Computed values

MS2 run on Mg3SSeTe in P3m1, at 1 GPa finished: calculated lowest direct band-gap energy E_dir = 2.061 eV
HSEsol run on ZrGeO4 (zirconium germanate) in I-4m2, +4.5% biaxial strain in the (110) plane finished: calculated lowest direct band-gap energy E_dir = 4.503 eV
HSE06@PBE run on BrIPb, freestanding sheet finished: calculated lowest direct band-gap energy E_dir = 3.796 eV
HSE06@PBE run on BiCa2NbO6 in Amm2 finished: calculated lowest direct band-gap energy E_dir = 4.548 eV
PBE+D3(BJ) run on wurtzite GaAs in P63mc, +1.5% biaxial strain in the (0001) plane finished: calculated lowest direct band-gap energy E_dir = 0.200 eV; vs experiment: unstrained GaAs (zincblende, F-43m): band gap 1.42 eV (300 K, spectroscopic ellipsometry)
GFN1-xTB (tight binding) run on Mo2S7SeW2 in Pm (remark: doubtful: it relaxed to a cell whose proportions differ from the given one's by over 8%) finished: calculated lowest direct band-gap energy E_dir = 1.496 eV
B3LYP run on Bi8Te9 in R-3m, -1% biaxial strain in the (0001) plane (remark: doubtful) finished: calculated lowest direct band-gap energy E_dir = 0.333 eV
PBE+D3(BJ) run on GaInTe2 in P-6m2 finished: calculated lowest direct band-gap energy E_dir = 0.197 eV
HSE06@PBE run on AlInN4Y2 in P3m1, -0.5% biaxial strain in the (0001) plane finished: calculated lowest direct band-gap energy E_dir = 2.109 eV
HSE06 run on cubic Na3SbSe4 in I-43m, -1.2% biaxial strain in the (001) plane finished: calculated lowest direct band-gap energy E_dir = 1.805 eV
GW (G₀W₀@LDA) run on RbCl (rubidium chloride) in Pm-3m, -1% biaxial strain in the (110) plane finished: calculated lowest direct band-gap energy E_dir = 7.863 eV; vs experiment: unstrained RbCl (NaCl type, Fm-3m): band gap 8.2 eV
HSE06@PBE run on S3SeSnZr in P3m1 finished: calculated lowest direct band-gap energy E_dir = 2.131 eV
AM05 run on TlPbI2Br in Pmmm finished: calculated lowest direct band-gap energy E_dir = 1.307 eV
GW (G₀W₀@PBE) run on LaLuO3 in P3m1, +0.75% uniaxial strain along [11-20] (remark: doubtful: the k-points may have missed a band edge, or a crossing of bands) finished: calculated lowest direct band-gap energy E_dir = 5.411 eV; vs experiment: unstrained LaLuO3 (perovskite, Pnma): optical gap 5.6 eV
HSE06@PBE run on C2Si9Sn in P3, +1% biaxial strain in the (0001) plane finished: calculated lowest direct band-gap energy E_dir = 1.766 eV
HSE06@PBE run on rutile magnesium fluoride, -1% biaxial strain in the (001) plane finished: calculated lowest direct band-gap energy E_dir = 9.170 eV; vs experiment: unstrained MgF2 (P42/mnm): band gap 12.4 eV (reflectance)
GW (G₀W₀@PBE) run on PtS4Sn in P2/m, -2.25% biaxial strain in the (001) plane finished: calculated lowest direct band-gap energy E_dir = 1.669 eV
PBE run on ilmenite potassium metaantimonate, +6.75% shear strain between [0001] and [11-20] finished: calculated lowest direct band-gap energy E_dir = 2.823 eV
GW (G₀W₀@PBE) run on rorisite (CaClF) finished: calculated lowest direct band-gap energy E_dir = 8.974 eV
mBJ run on AlN3ScY in P3m1 finished: calculated lowest direct band-gap energy E_dir = 2.363 eV
PBE run on YAlO3 (yttrium orthoaluminate) in R-3c, -2.4% uniaxial strain along [0001] finished: calculated lowest direct band-gap energy E_dir = 4.916 eV
HSE06@PBE run on CdO4Zn3 in P3m1, +3% uniaxial strain along [0001] finished: calculated lowest direct band-gap energy E_dir = 1.645 eV; vs experiment: CdO4Zn3 (alloy, P63mc): band gap 2.46 eV (film, near-band-edge luminescence)
HSE06@PBE run on Al8AsP3Sb4 in R3m, +1% uniaxial strain along [11-20] finished: calculated lowest direct band-gap energy E_dir = 0.963 eV
HSE06@PBE run on α-cesium lead triiodide finished: calculated lowest direct band-gap energy E_dir = 1.724 eV
HSE06 run on boron subarsenide (B6As) finished: calculated lowest direct band-gap energy E_dir = 3.467 eV; vs experiment: B6As (R-3m): smallest direct gap 3.46 eV (film, room-temperature spectroscopic ellipsometry)
GW (G₀W₀@PBE) run on c-hafnia finished: calculated lowest direct band-gap energy E_dir = 5.431 eV; vs experiment: HfO2 (monoclinic, P21/c): smallest direct gap 5.61 eV (powder, 300 K, diffuse reflectance)
HSE06@PBE run on AgK5Se3 in P-62m finished: calculated lowest direct band-gap energy E_dir = 1.977 eV
PBE run on NaBiS2 (sodium bismuth sulfide) in R-3m, -1.5% biaxial strain in the (0001) plane finished: calculated lowest direct band-gap energy E_dir = 1.716 eV; vs experiment: NaBiS2 (alloy, Fm-3m): band gap 1.4 eV (nanostructure, optical absorption)
HSE06@PBE run on LaAlTa2S8 in Cm, -2% biaxial strain in the (001) plane finished: calculated lowest direct band-gap energy E_dir = 1.956 eV
PBE0 run on Cl6InLiTl2 in P-3m1, at 2 GPa finished: calculated lowest direct band-gap energy E_dir = 5.353 eV
GW (G₀W₀@PBEsol) run on t-zirconium dioxide, at 8 GPa finished: calculated lowest direct band-gap energy E_dir = 5.846 eV; vs experiment: ZrO2 (tetragonal, P42/nmc): smallest direct gap 5.87 eV (film, nanostructure, 5 nm layers in Al2O3 nanolaminate, Al2O3 absorption subtracted, optical transmission and reflection)
HSE06@PBE run on AsP, freestanding sheet finished: calculated lowest direct band-gap energy E_dir = 1.337 eV